Experimentally, CuAg3S2 (I41/amd) has an optical gap of 1.05 eV (at room temperature, by diffuse reflectance, on a powder). HSEsol predicts that CuAg3S2 (No. 141) has a theoretical VBM–CBM gap of 0.90 eV.